DFT results

Task: estimate the vdW-DF-C09 result for Ag₂IrNi in I4/mmm.
Answer: density of electronic states g(E) within roughly 0.2 eV on either side of the Fermi level 1.565 states/eV per atom, mean Fermi speed 2.121 10⁵ m/s, electron spin polarization in an energy window around E_F -57.40 % and largest atomic spin magnetic moment 0.558 Bohr magnetons

Q: What does LDA (VWN) give for ScIrFeB2 in I-4m2?
A: The magnetic moment is 0.32 μB/atom.

Q: What does PBEsol+U give for ordered YTe₀.₅S₀.₅ in R3̄m?
A: The density of electronic states g(E) within roughly 0.2 eV on either side of the Fermi level is 0.363 states/eV per atom and the mean Fermi speed is 3.865 10⁵ m/s.

Task: estimate the DFT-HSE06 result for TeTi₃ in Pm3̄n (ε_[001] = -1%, uniaxial).
Answer: atomic volume 17.2 Å^3/atom

Q: What does HSE06+D3 give for C12H6N2O2S in P21/c (at 2 GPa)?
A: The average electron effective mass is 3.33 mₑ.

Q: What does MACE-MPA-0 (machine-learned potential) give for Ti2Nb4Mo8AlAg in C2/m (-1.6% uniaxial strain along [100])?
A: The atomic volume is 16.5 Å^3/atom.

Task: estimate the DFT-r2SCAN result for Ag₂LiPSe₄ in I4̄.
Answer: harmonic mean of the directional hole effective masses 0.887 mₑ

Q: What does SevenNet-l3i5 (machine-learned potential) give for GeTaV in I4/mmm?
A: The isotropic shear modulus μ (Hill approximation) is 38.16 GPa, the polycrystalline Young's modulus (Hill) is 107.1 GPa, the second-order elastic constant C11 is 205.2 GPa, the second-order elastic constant C12 is 196.3 GPa, the second-order elastic constant C13 is 134.0 GPa and the second-order elastic constant C33 is 337.4 GPa.

Task: estimate the DFT-r2SCAN result for MgMoZr₂ in P4/mmm.
Answer: atomic volume 20.6 Å^3/atom

Q: What does DFT (LDA) give for Co₄PdPt₃ in P4mm?
A: The density of electronic states g(E) within roughly 0.2 eV on either side of the Fermi level is 1.012 states/eV per atom, the electron spin polarization in an energy window around E_F is -47.08 %, the largest atomic spin magnetic moment is 1.824 Bohr magnetons, the MAE per atom (> 0 for easy axis) is 0.463 meV per atom, the K_u is 5.929 MJ/m³ and the orbital magnetic moment of the most magnetic element is 0.062 Bohr magnetons.

Task: estimate the DFT-HSE06 result for Na₂Se₅ in C2/m.
Answer: Na-site bond length averaged over the 9 nearest neighbours 3.288 Å

Task: estimate the DFT-PBEsol result for AlIn₃O₈Zn₂ in R3̄m (remark: doubtful).
Answer: harmonic mean of the directional hole effective masses 1.319 mₑ

Q: What does HSE06+D3(BJ) give for C₂F₆Hg₂O₆S₂ in P1̄ (at 3 gigapascals) (remark: without LO-TO splitting)?
A: The ω_max(Γ) is 1309 1/cm.

Task: estimate the DFT-HSE06 result for Ba₃O₉Ti₂Zr in Amm2 (+0.5% isotropic strain within the (001) plane).
Answer: calculated bandgap 3.52 eV

Q: What does r2SCAN+rVV10+SOC give for Pb4Cd2O4BrCl3 in P1?
A: The harmonic mean of the directional hole effective masses is 1.250 mₑ.

Q: What does DFT-HSE06 give for AlB₂Mn₂ MAB phase in Cmmm (ε_[001] = -2%, uniaxial)?
A: The calculated bandgap is 0.00 eV.
Measurements on unstrained AlB2Mn2 (Cmmm) find a band gap of 0 eV (metallic, no gap).